Computed values

We ran PET-OMat-S (machine-learned potential) on Ni1 Si1 V1 (F-43m, #216) and found that its volume is 13.6 Å³/atom. When Ca1 Li1 N1 (Pnma, #62) is calculated with PET-OMat-S (machine-learned potential), the volume is 14.4 Å³/atom. When Fe1 Mn1 Sn1 (P6₃/mmc, #194) is calculated with SevenNet-0 (machine-learned potential), the volume is 15.2 Å³/atom. When Cd2 Se1 Te1 (P3m1, #156) is calculated with SevenNet-0 (machine-learned potential), the volume is 33.1 Å³/atom. We ran PBEsol on Ge3 Sn5 (Cm, #8) and found that its volume is 30.0 Å³/atom. When Cu2GaAlO4 (P-3m1) (+3.6% biaxial strain in the (10-10) plane) is calculated with PBEsol, the volume is 10.9 Å³/atom. When Ce3 Hf1 O8 (P4/mmm, #123) is calculated with PBE+U, the volume is 13.1 Å³/atom. We ran MACE-MPA-0 (machine-learned potential) on Ca1 O6 Sr1 Ti2 (I-42m, #121) ((001)-plane biaxial strain: -1.6%) and found that its volume is 11.6 Å³/atom. When C1 N1 Ti4 (I-4m2, #119) (under uniaxial strain of -1% in the [100] direction) is calculated with LDA, the volume is 12.3 Å³/atom. We ran r2SCAN on B1 P2 Sc1 (P-3m1, #164) (under 7.5 GPa pressure) and found that its volume is 14.2 Å³/atom. We ran MACE-MPA-0 (machine-learned potential) on C1 N1 Ti1 V1 (Cm, #8) and found that its volume is 9.3 Å³/atom. In experiments on Zn (P63/mmc), the volume is 15.21 Å³/atom (diffraction). When hexagonal close-packed Zn is calculated with r2SCAN, the volume is 14.4 Å³/atom. We ran r2SCAN on Br6 Cs1 Ge2 K1 (Pm, #6) (under uniaxial strain of -1% in the [100] direction) and found that its volume is 36.4 Å³/atom. When Al2 Co2 Cu1 Ni1 (P-4m2, #115) is calculated with EAM (force field), the volume is 15.4 Å³/atom. When Al2PAs (R3m) is calculated with SevenNet-0 (machine-learned potential), the volume is 22.1 Å³/atom. We ran PBEsol on Al3 C4 Ti2 (P6₃/mmc, #194) and found that its volume is 10.6 Å³/atom. We ran PBEsol on Cu2 P2 Zr1 (P-3m1, #164) and found that its volume is 15.1 Å³/atom. We ran SevenNet-0 (machine-learned potential) on Hf1 O6 Pb2 Sn1 (I4mm, #107) (under 4 GPa pressure) and found that its volume is 13.9 Å³/atom. We ran revPBE on Pd1 Pt1 Te2 (P-3m1, #164) and found that its volume is 23.1 Å³/atom. When Bi2 Cr1 V1 (P-3m1, #164) is calculated with PBEsol, the volume is 21.7 Å³/atom. When BaPbZrNbO6 (P4/nmm) is calculated with MACE-MPA-0 (machine-learned potential), the volume is 14.6 Å³/atom. When TiNbAlC (P63mc) is calculated with PET-MAD-S 1.6 (machine-learned potential), the volume is 14.1 Å³/atom. We ran PBE on LiNbO3-type ZnTiO3 (R3c) (+1% uniaxial strain along [1-100]) and found that its volume is 10.7 Å³/atom. When Cd2 Se1 Te3 Zn2 (R3m, #160) ((0001)-plane biaxial strain: -3.6%) is calculated with PBE, the volume is 29.8 Å³/atom.